zinc-blende CdSe (space group F-43m) by optB88-vdW => lattice constant a 6.172 Å; vs measured: a = 6.05 Å (sphalerite, 298 K)
K3CdB5O10 (space group P21/c) by AM05 (remark: it relaxed far from the starting structure) => lattice constant a 7.811 Å, lattice constant b 19.484 Å, lattice constant c 8.500 Å, cell angle β 120.10 degrees
η-TiNi3 (space group P63/mmc) by LDA => lattice constant a 4.977 Å, lattice constant c 8.126 Å; vs measured: a = 5.093, c = 8.32 Å (DO24)
B19 TiPd by HSEsol => lattice constant a 4.476 Å, lattice constant b 2.797 Å, lattice constant c 4.817 Å; vs measured: a = 4.56 Å (powder, X-ray diffraction, on the paper's own axes)
BiTeCl (space group P63mc) by vdW-DF2 => lattice constant a 4.453 Å, lattice constant c 12.892 Å; vs measured: a = 4.241 Å
rutile MnF2 (space group P42/mnm) by optB88-vdW => lattice constant a 4.887 Å, lattice constant c 3.312 Å; vs measured: a = 4.873, c = 3.31 Å (diffraction)
Tl2Hg3Te4 (space group C2/c) by r2SCAN-L => lattice constant a 13.134 Å, lattice constant b 7.461 Å, lattice constant c 14.316 Å, cell angle β 117.13 degrees
Ti2AlN MAX phase by r2SCAN => lattice constant a 2.976 Å, lattice constant c 13.622 Å; vs measured: a = 2.989, c = 13.615 Å (powder, XRD)
L12 TaRh3 (space group Pm-3m) by rVV10 => lattice constant a 3.924 Å; vs measured: a = 3.86 Å
cubic perovskite BaIrO3 by r2SCAN => lattice constant a 4.027 Å; vs measured: a = 4.101 Å (diffraction)
monoclinic BiMnO3 (space group C2/c) by r2SCANh => lattice constant a 9.555 Å, lattice constant b 5.625 Å, lattice constant c 9.867 Å, cell angle β 111.04 degrees; vs measured: a = 9.552, b = 5.627, c = 9.878 Å (single crystal, 300 K, single-crystal X-ray diffraction, on the paper's own axes)
Mg4Nb2O9 (space group P-3c1) by r2SCAN+rVV10 => lattice constant a 5.147 Å, lattice constant c 13.964 Å; vs measured: a = 5.171 Å (Nb2Mn4O9 type)
BaCuSeF (space group P4/nmm) by r2SCAN-L => lattice constant a 4.232 Å, lattice constant c 9.130 Å; vs measured: a = 4.239, c = 9.122 Å
K2WO4 (space group C2/m) by vdW-DF3-opt2 => lattice constant a 12.321 Å, lattice constant b 6.054 Å, lattice constant c 7.508 Å, cell angle β 115.63 degrees; vs measured: a = 12.39, b = 6.105, c = 7.56 Å (crystal structure determination, on the paper's own axes)
cotunnite (PbCl2) (space group Pnma) by HSE06+D3 => lattice constant a 7.538 Å, lattice constant b 4.497 Å, lattice constant c 9.012 Å; vs measured: a = 7.608, b = 4.525, c = 9.03 Å (diffraction, on the paper's own axes)
L12 YPt3 (space group Pm-3m) by HSE06+D3 => lattice constant a 4.020 Å; vs measured: a = 4.075 Å (ordered Cu3Au type)